{"compound": "orthorhombic CrSBr", "space_group": "Pmmn", "system": "two-dimensional crystal, number of layers: 1", "method": "rev-vdW-DF2", "ionization potential [eV]": 6.0}
{"compound": "tetragonal TaNb3CN3", "space_group": "P4mm", "system": "W-for-Ta substitution, 1 in every 4 substituted", "method": "DFT-PBE", "density of states within about 0.4 eV of the Fermi level [states/eV per atom]": 0.408}
{"compound": "HfSe2", "system": "Bi substituting for Hf in a sheet, 1 in 12", "method": "DFT-PBEsol", "remark": "doubtful: the k-mesh, or the interpolation on it, may be too coarse", "substitution energy [eV]": 3.7}
{"compound": "monoclinic ordered NiPt3Ge0.5Si1.5", "space_group": "Pm", "method": "revTPSS", "remark": "doubtful: it includes the strain energy of another functional's geometry", "energy of mixing from Ni8GeSi3 and Pt8GeSi3 in the Pm structure [meV/atom]": 39.59}
{"compound": "ZrSiC2", "space_group": "P63mc", "system": "(10-10) surface, 11.4 Å film", "method": "DFT (LDA)", "electron affinity [eV]": 3.3}
{"compound": "RhCo2", "space_group": "P-3m1", "system": "(10-10) surface, 6.7 Å film", "method": "DFT-PBEsol", "surface energy [J/m2]": 2.5}
{"compound": "orthorhombic BaI2", "space_group": "Pnma", "system": "(001) surface, 16.3 Å film", "method": "rSCAN", "ionization potential [eV]": 6.3}
{"compound": "2H beta-GaSe", "system": "two-dimensional crystal, 3 monolayers", "lab value": "GaSe (phase not stated): electron affinity 3.35 eV", "method": "PBEsol+D3", "electron affinity [eV]": 3.9}
{"compound": "rhombohedral LiCl", "space_group": "R-3m", "system": "+1% biaxial strain in the (111) plane", "lab value": "unstrained LiCl (Fm-3m): band gap 9.4 eV", "method": "HSE06@PBE", "calculated widest gap near the Fermi level [eV]": 7.718, "calculated gap between filled and empty levels [eV]": 7.718}
{"compound": "monoclinic ordered ZnSe0.5S0.25Te0.25", "space_group": "Pm", "method": "Stillinger-Weber (force field)", "transverse speed of sound in a polycrystal [km/s]": 2.571, "elastic Debye temperature [K]": 298.6}
{"compound": "(11-20)-oriented hexagonal NbMoN2 surface", "space_group": "P-6m2", "system": "5.8 Å thick", "method": "DFT-PBEsol", "work function [eV]": 4.3}
{"compound": "monoclinic ordered In0.5Ga0.5P", "space_group": "Cm", "system": "neutral interstitial P, 36-atom supercell, referenced to the pure elements", "method": "MACE-MPA-0+D3(BJ) (machine-learned potential)", "formation energy [eV]": 1.9}
{"compound": "(11-20)-oriented ilmenite-type LiTaO3 surface", "space_group": "R-3", "system": "7.9 Å thick", "method": "HSE06@PBE", "electron affinity [eV]": 2.2}
{"compound": "BaCr2As2", "space_group": "I4/mmm", "system": "(101) surface, 3.8 Å film", "method": "SevenNet-0 (machine-learned potential)", "remark": "not the ground state", "surface energy [J/m2]": 0.7}
{"compound": "gray antimony (Sb)", "system": "(0001)-oriented surface, 18.4 Å thick", "method": "DFT-PBEsol", "mean distance to the nearest neighbour [Å]": 2.926, "distance between the film's outermost nuclei [Å]": 16.32, "shortest distance between two atoms [Å]": 2.924}
{"compound": "InGaAlP3", "space_group": "Cm", "system": "(010) surface, 7.9 Å film", "method": "DFT-PBE", "electron affinity [eV]": 4.1}
{"compound": "BaSrPI", "space_group": "R3m", "system": "(11-20) surface, 4.6 Å film", "method": "HSE06@PBE", "ionization potential [eV]": 3.7}
{"compound": "In3Ga2AlAs6", "space_group": "P3m1", "system": "neutral Ga interstitial, 36-atom cell", "method": "DFT-PBEsol", "remark": "doubtful", "net spin moment of the cell [μB]": 0.345, "largest spin moment on one atom [μB]": 0.022}
{"compound": "(10-10)-oriented hexagonal PdNiSi surface", "space_group": "P-62m", "system": "5.3 Å thick", "method": "DFT-r2SCAN", "work function [eV]": 4.7}
{"compound": "monoclinic InGaAl4N6", "space_group": "Pm", "method": "SevenNet-0+D3(BJ) (machine-learned potential)", "bulk modulus [GPa]": 192}
{"compound": "(100)-oriented tetragonal PaSb2 surface", "space_group": "P4/nmm", "system": "8.6 Å thick", "method": "DFT-PBEsol", "surface energy [J/m2]": 1.1}
{"compound": "In2GaAlSb4", "space_group": "R3m", "system": "neutral In vacancy (site 1 of 2), 32-atom cell", "method": "DFT-PBE", "calculated gap between filled and empty levels [eV]": 0.000}
{"compound": "orthorhombic BN", "space_group": "Fmm2", "lab value": "BN (F-43m): volume 5.91 Å³/atom (diffraction)", "method": "DFT (LDA)", "volume [Å³/atom]": 9}
{"compound": "monoclinic GeSiN2O", "space_group": "Cm", "system": "neutral Ge monovacancy, (100) biaxial strain ε = -2.25% (indexed on the ordered crystal's axes), 30 atoms per cell", "method": "DFT-PBEsol", "calculated widest gap near the Fermi level [eV]": 2.549, "calculated gap between filled and empty levels [eV]": 0.130}